Computed values

At the DFT (PBEsol) level, HfNb3O8 in Pmmm (uniaxial [100] strain of -2%) shows a density of states N(E) averaged over approximately E_F ± 0.4 eV of 0.415 states/eV per atom, an energy relative to the unstrained structure of 3.655 meV atom⁻¹ and an axial stress under uniaxial loading (tensile positive) of -5.286 GPa.
At the LAK level, Pd3Bi2Se2 in C2/m shows a calculated E_gap of 0.00 eV. In the lab, it shows a band gap of 0 eV (a metal, no gap).
According to r2SCAN+D3(BJ), Nb2Mo3Se10 in Cm (-3.6% biaxial strain in the (001) plane) has a density of states N(E) averaged over approximately E_F ± 0.4 eV of 0.278 states/eV per atom, an energy relative to the unstrained structure of 23.23 meV atom⁻¹ and an average of the two in-plane principal stresses (tension taken as positive) of -5.433 GPa.
At the GW (G0W0@r2SCAN) level, C18H14O2Se2 in P-1 shows a calculated direct gap E_g,dir of 2.407 eV.
At the DFT (r2SCAN) level, Ga2TiCd in P4/mmm shows an average volume per atom of 16.7 Å³/atom.
At the SCAN level, Zr2Ta2Ge3 in C2/m shows a density of states N(E) averaged over approximately E_F ± 0.2 eV of 0.402 states/eV per atom.
At the MACE-MPA-0 (machine-learned potential) level, MnTiF6 (manganese hexafluorotitanate) in Fm-3m shows a G_VRH of 26.45 GPa, a Hill-averaged Young's modulus of 72.18 GPa, an elastic stiffness constant C11 of 174.8 GPa, an elastic stiffness constant C12 of 45.69 GPa, an elastic stiffness constant C44 of 13.09 GPa and a ν (Hill average) of 0.364.
According to hybrid DFT (HSE06), Fe3YBa2O8 in P4/mmm (-0.75% (100) biaxial strain) has a net spin moment of 1.07 μB/atom.
According to MACE-MPA-0+D3(BJ) (machine-learned potential), Ca2AuO2Cl in R-3m (-1% biaxial strain in the (0001) plane) has an average volume per atom of 18.7 Å³/atom.
According to DFT (r2SCAN), Zn2Sc3Si4 in C2/m has a mean distance between the zinc site and the 3 closest atoms of 2.385 angstrom.
At the DFT (PBEsol) level, Fe7TiZr in Cm shows a density of states N(E) averaged over approximately E_F ± 0.2 eV of 1.034 states/eV per atom, a spin polarization near the Fermi level of 3.55 % and a maximum site-projected spin moment of 2.050 μ_B.
At the optB88-vdW level, MnB2 (manganese diboride) in P6/mmm shows a density of states N(E) averaged over approximately E_F ± 0.4 eV of 0.282 states/eV per atom and a maximum site-projected spin moment of 2.275 μ_B. Measurements on MnB2 (P6/mmm) find an ordered moment of 2.6 μB (for Mn, 77 K).
According to hybrid DFT (HSE06), In4NiPd in P4/mmm has a formation energy per atom of -0.37 eV/atom.
At the WC level, B1 cadmium oxide (-0.8% (001) biaxial strain) shows a density of states N(E) averaged over approximately E_F ± 0.2 eV of 0.206 states/eV per atom and an average v_F of 2.276 10⁵ m/s.
At the hybrid DFT (HSE06) level, K3AlF6 (potassium hexafluoroaluminate) in I4/mmm shows a calculated direct gap E_g,dir of 7.649 eV.
At the EAM (force field) level, PtNiFe2 in P4/mmm shows a lowest zone-center optical phonon frequency (negative if imaginary) of 140.0 cm^-1.